## HfFe<sub>5</sub>Sn<sub>2</sub>Ge<sub>2</sub> [#8], +2% (100) biaxial strain
PBE results
magnetic moment: 0.86 μ_B/atom

## spinel CdCr<sub>2</sub>Se<sub>4</sub> [#227]
r2SCAN results
magnetic moment: 0.86 μ_B/atom
experiment: saturation moment per atom 0.803 μB (spinel)

## Ta<sub>3</sub>Zr<sub>2</sub>CrN<sub>6</sub> [#156]
PBEsol results
magnetic moment: 0.20 μ_B/atom

## YBaCuRuO5 [P4mm], +0.8% biaxial strain in the (001) plane
PBEsol results
remark: doubtful
magnetic moment: 0.06 μ_B/atom

## ErNi₄Ag [F4̄3m, cubic]
r2SCAN results
remark: doubtful
magnetic moment: 0.73 μ_B/atom

## MoHfO4 [Cmmm], at 8 GPa
LDA+U results
magnetic moment: 0.33 μ_B/atom

## EuSrO2 [P4/mmm]
PBE results
magnetic moment: 1.75 μ_B/atom

## MnFe<sub>2</sub>Pt<sub>2</sub>Pd<sub>7</sub> [#25], keeping the MnFe<sub>2</sub>Pt<sub>2</sub>Ni<sub>7</sub> lattice
PBEsol results
magnetic moment: 1.01 μ_B/atom

## Fe<sub>2</sub>PtPd [#123], -3% biaxial strain parallel to (100), zero out-of-plane strain
r2SCAN results
magnetic moment: 1.69 μ_B/atom

## NiFI, nanosheet
PBE+U results
magnetic moment: 0.67 μ_B/atom

## D019 Fe<sub>3</sub>Sn [#194], alternating spin-up and spin-down (0001) planes
MS2 results
magnetic moment: 0.00 μ_B/atom
experiment: Fe3Sn (P63/mmc): net moment 1.7 μB/atom (at 2 K, by SQUID magnetometry, on a single crystal)

## NbWV<sub>2</sub>S<sub>8</sub> [#187], alternating spin-up and spin-down (0001) planes
PBE+D3(BJ) results
magnetic moment: 0.00 μ_B/atom

## KBa<sub>3</sub>Ru<sub>2</sub>O<sub>9</sub> [#194]
WC results
magnetic moment: 0.33 μ_B/atom

## K4Ni2VO6 [C2/m]
PBE+U results
magnetic moment: 0.08 μ_B/atom

## Co<sub>2</sub>NiCu [#139]
WC results
magnetic moment: 0.98 μ_B/atom

## FeCo<sub>3</sub> [#123], +1% (100) biaxial strain
PBE results
magnetic moment: 1.90 μ_B/atom

## spinel MnCr2S4 [Fd-3m]
r2SCAN results
remark: not the ground state
magnetic moment: 1.57 μ_B/atom
experiment: saturation moment per atom 0.181 μB (spinel, 4.2 K, at 10 kOe)

## Cr<sub>2</sub>MnSb<sub>3</sub> [#164], +1% (0001) biaxial strain
LDA results
magnetic moment: 1.30 μ_B/atom

## Pb3Co2Ge4O14 [P1]
r2SCAN results
magnetic moment: 0.35 μ_B/atom

## MnSSe [P2/m]
TPSS results
magnetic moment: 0.94 μ_B/atom

## CaFe2Ta2O9 [Cmc21]
PBE+U results
magnetic moment: 0.00 μ_B/atom

## FeNiH4 [Cmmm]
optB88-vdW results
magnetic moment: 0.38 μ_B/atom

## CrNiSe<sub>2</sub> [#164]
r2SCAN results
magnetic moment: 0.99 μ_B/atom

## NbCo<sub>2</sub> [#181], pressurized to 4.5 GPa
LDA results
magnetic moment: 0.07 μ_B/atom